Crystal	Space group	System	Functional	Remark	Result	expt.
InBiSe2	C2/c	-	PBEsol	-	computed band gap 0.00 eV	-
CO2	P42/mnm	-	rev-vdW-DF2	-	volume 14.2 Å³ per atom	CO2 (Pa-3): volume = 14.82 Å³/atom (150 K, diffraction)
InGa2Al3Sb6	R3	-	PBEsol	-	lowest optical phonon at the zone centre (negative if imaginary) 38.33 cm⁻¹	-
Pt5Ni7	P2	-	MEAM (force field)	-	bulk modulus 224 GPa	-
Rb4CdAs2	R-3m	-	PBEsol	-	elastic Debye temperature 133.5 K	-
beta-CrPO4	-	FM state	HSE06	-	net magnetic moment 0.50 μB per atom	-
Mg6Pd2AlGa	Pmm2	-0.5% uniaxial strain along [010]	HSE12s	doubtful	energy relative to the unstrained cell 0.187 meV/atom	-
CsCuF3	P4/mbm	-	PBEsol+SOC	-	largest spin moment on one atom 0.145 μB; largest orbital moment on one atom, in size 0.014 μB	-